Calculated properties

revPBE+D3 predicts that monoclinic Cu2GeS3 (space group Cc) has an elastic tensor component C33 of 141 GPa, an elastic tensor component C44 of 27.0 GPa and an elastic tensor component C66 of 38.2 GPa.
rev-vdW-DF2 gives Fe2As (space group No. 129) an elastic tensor component C33 of 306 GPa, an elastic tensor component C44 of 23.1 GPa and an elastic tensor component C66 of 56.6 GPa.
PBE0 gives PbFeO(BO3) (space group No. 62) an elastic tensor component C33 of 106 GPa, an elastic tensor component C44 of 66.8 GPa and an elastic tensor component C66 of 49.6 GPa.
BLYP predicts that rock salt CaSe (space group No. 225) has an elastic tensor component C33 of 92.4 GPa, an elastic tensor component C44 of 27.7 GPa and an elastic tensor component C66 of 27.7 GPa.
B3LYP gives LuMnO3 (space group P63cm) an elastic tensor component C33 of 344 GPa, an elastic tensor component C44 of 107 GPa and an elastic tensor component C66 of 62.5 GPa.
Measurements on AlSb (F-43m) find a C44 of 40.76 GPa. optB86b-vdW gives AlSb (space group No. 216) an elastic tensor component C33 of 79.5 GPa, an elastic tensor component C44 of 37.6 GPa and an elastic tensor component C66 of 37.6 GPa.
Measurements on FeSi (P213) find a C44 of 139.2 GPa (single crystal, 6.5 K, ultrasonic pulse-echo). optB88-vdW gives epsilon-FeSi an elastic tensor component C33 of 357 GPa, an elastic tensor component C44 of 150 GPa and an elastic tensor component C66 of 150 GPa.
r2SCAN+rVV10 predicts that CuMnO2 (space group No. 12) has an elastic tensor component C33 of 413 GPa, an elastic tensor component C44 of 28.7 GPa and an elastic tensor component C66 of 44.3 GPa.